Calculations on AgCuHgSnSe4 in I-4 with DFT (r2SCAN) yield a modulus of rigidity of 17 GPa. With r²SCAN+rVV10, we obtain for CaNi4Sn2 in I4/mcm a total magnetic moment per atom of 0.00 μB/atom. Calculations on ordered Mg0.75Cd0.25S in P-43m with hybrid DFT (HSE06) yield a calculated lowest direct bandgap of 3.77 eV, a calculated energy gap including spin-orbit interaction of 3.74 eV, a ρ of 2.79 g/cm^3 and a formation energy with respect to competing phases of 17 meV/atom. With DFT (r2SCAN), we obtain for a (102) slab of SrZnAsF in P4/nmm a r²SCAN adsorption energy E_ads of molecularly adsorbed H2 of -0.09 eV. With r²SCAN+rVV10, we obtain for Co2(HPO2S)(HPO3)·2H2O in Pca21 a modulus of rigidity of 17 GPa and a Young's modulus (Y) of 46 GPa. Calculations on ThAl4C4 in P-3m1 with DFT (r2SCAN) yield a total magnetic moment per atom of 0.00 μB/atom. Calculations on Sb3O7F in Cmmm with DFT (r2SCAN) yield a V/N of 11.9 Å^3/atom. Calculations on SnNbO4 in Cm with evGW0 yield a calculated band gap E_g of 2.60 eV. Calculations on Re7B3 in P6_3mc with DFT (r2SCAN) yield a surface energy γ of the lowest-energy face in its most stable termination at the boron-rich limit of 3.38 J m⁻² and a work function of the most stable termination of the lowest-energy surface in the B-rich limit of 4.64 eV. Calculations on ordered SnSe0.5S0.5 in Pmc2_1 with the study of doping limits (r²SCAN+rVV10, against HSE06's band edges) yield an n-type dopability limit below the conduction-band minimum (CBM) of 0.03 eV and an E_F − E_V at the p-type doping limit of -0.56 eV. Calculations on Hf2Zr8NiSb5 in I422 with DFT (r2SCAN) yield a modulus of rigidity of 59 GPa and a Young's modulus (Y) of 153 GPa. With r²SCAN+rVV10, we obtain for ordered ZnTe0.8Se0.2 in P3m1 a heat of formation of -0.57 eV/atom. With DFT (r2SCAN), we obtain for Ca3Os4Si4 in I-43m a Wulff shape elongation of 1, a flatness of the equilibrium crystal shape of 1, a weighted surface energy of the Wulff shape of 1.70 J m⁻², a formation energy of a 5 nm nanoparticle of -0.301 eV/atom, an equilibrium crystal shape (ECS) sphericity Ψ of 0.98 and a {100} Wulff area fraction of 1 %. Calculations on interstitial Cu in InGa3O6 in P-1 with r²SCAN, against HSE06's band edges yield a deepest defect level measured from the nearest band edge of 1.42 eV. With DFT (r2SCAN), we obtain for Ni6PtSb in Fm-3m a heat of formation of -0.07 eV/atom. Calculations on PbEr2I2 in R-3m with HSE06+D3 yield a heat of formation of -1.17 eV/atom. With DFT-PBEsol, we obtain for MoRu3 in P6_3/mmc a total magnetic moment per atom of 0.00 μB/atom. Calculations on Sr2Ni2GeN in Immm with r²SCAN+rVV10 yield a ρ of 5.56 g/cm^3, a formation energy with respect to competing phases of 3 meV/atom, a cohesive energy per atom of 4.37 eV/atom and a total density of states (TDOS) at E_F of 0.49 per eV per atom. With DFT (r2SCAN), we obtain for a (210) slab of ScNiSn in Pnma (non-spin-polarized) a surface energy σ of 1.34 J m⁻². With r²SCAN+U, we obtain for Magnéli phase V4O7 a heat of formation of -2.51 eV/atom. Experiment gives it a formation enthalpy of -2692 kJ/mol (powder, 298.15 K, combustion calorimetry). Calculations on CdCN2 in R-3m with HSE06+D3 yield a total magnetic moment per atom of 0.00 μB/atom. Calculations on DySbTe3 in P2/m with the study of doping limits (r²SCAN+rVV10, against HSE06's band edges) yield an E_F − E_V at the p-type doping limit of 0.07 eV and an n-type dopability limit below the conduction-band minimum (CBM) of -0.08 eV. Calculations on ordered ZnSn0.5Ge0.5N2 in Pmn2_1 with a search for surface states (r²SCAN) yield a calculated band gap narrowing due to unoccupied surface states of 0.00 eV, a calculated band gap narrowing due to occupied surface states of 0.09 eV and a calculated total extent of surface states into the band gap of 0.09 eV. With r²SCAN+rVV10, we obtain for YInSe3 in R3m a sliding energy barrier of 2.72 meV/Å^2 and an interlayer sliding barrier (at the harder gap if there are two) of 2.72 meV/Å^2.